formula  space group  system  theory  remark  formation energy from the elements [eV atom⁻¹]  expt.
ordered K₀.₇₅Rb₀.₂₅H  Pm-3m  -  GGA-PBEsol  -  -0.2  -
NbWSe₄  Pmmn  free-standing 2D crystal, 1 monolayer  MACE-MPA-0 (machine-learned potential)  doubtful: it includes the strain energy of another functional's geometry  -0.7  -
TaPtSe4  C2/c  -  PBE+D3(BJ)  -  -0.5  -
HfWCo₂Si₂  Pmc2₁  -  PET-OMat-S (machine-learned potential)  -  -0.6  -
ordered Ge₁.₅Sn₁.₅N₄  Pm  -  MACE-MPA-0 (machine-learned potential)  -  0.1  -
Ta2PdS6  C2/m  -  PBE+D3(BJ)  -  -1.0  -
η-AuSn₄  Ccce  -  GGA-PBEsol  -  -0.1  AuSn4 (Aea2): formation enthalpy = -39.5 kJ/mol, or -0.0819 eV per atom (by solution calorimetry)
tetragonal SrRuO₃  I4/mcm  -  MACE-MPA-0 (machine-learned potential)  -  -1.9  -